Calculated properties

Compound	Space group	System	Method	Remark	Calculated band gap [eV]	experimental value
orthorhombic Pt2S3 (platinum sesquisulfide)	Pmmn, No. 59	-	r2SCAN+rVV10	-	0.0	-
TiW7S16	P-6m2	-	HSE06+D3	-	0.0	-
SrGeO3	P-1	-	r2SCAN	-	4.1	SrGeO3 (cubic perovskite, Pm-3m): band gap 2.7 eV
tetragonal BaTiO3	P4mm	-	r2SCAN+rVV10	-	2.2	band gap 3.1 eV (powder, diffuse reflectance)
tetragonal Cu2BeSiTe4	I-4, No. 82	-	HSE06	-	1.5	-
triclinic Zr3SnO8	P1, No. 1	-	HSE06	-	5.1	-
TlCu3Se3	R-3	-	HSE06	-	0.0	-
orthorhombic Sr3Zr2O7	Ccce, No. 68	-	HSE06	-	5.5	-
triclinic Zn3Al2Te6	P1, No. 1	-	HSE06	-	2.3	-
orthorhombic Ca3AlSb3	Pnma, No. 62	-	HSE06	-	0.8	band gap 0.65 eV
orthorhombic Rb2Zn3GeP4	C222, No. 21	-	r2SCAN+rVV10	-	0.3	-
monoclinic SrLaO2(O2)	Cm, No. 8	-	HSE06	-	1.6	-
rhombohedral HoBiS3	R3c, No. 161	-	HSE06	4f levels left out	2.5	-
triclinic Cs7YbHg4Ge4Te16	P1, No. 1	-	HSEsol	-	0.0	-
orthorhombic MgPtIn	Pnma, No. 62	-	r2SCAN	-	0.0	-
rhombohedral dibismuth tritelluride	-	start: r²SCAN	GW (G0W0@r2SCAN)	-	0.9	band gap 0.15 eV (300 K)
monoclinic Cu2ZnSiSe3S	Cm, No. 8	-	HSE06+D3	-	2.0	-
orthorhombic Mg2CdS3	Fdd2, No. 43	-	G0W0 with spin-orbit coupling	-	4.2	-
phase III thallium mononitrate	-	-	HSE06	-	4.5	-
tetragonal Sr12Al14O33 (S12A7)	I-4, No. 82	-	G0W0 with spin-orbit coupling	-	3.6	-
gamma-gallium monoselenide	R3m, No. 160	-	HSE06	-	1.6	band gap 2.0 eV
orthorhombic Pd5Cu2Al	Pbam, No. 55	-	r2SCAN	-	0.0	-
cubic Cd7ZnTe8	F-43m, No. 216	-	HSE06	-	1.6	-
orthorhombic PbAl2O4 (lead aluminate)	Ama2, No. 40	-	an optimally tuned hybrid with spin-orbit coupling	-	6.1	-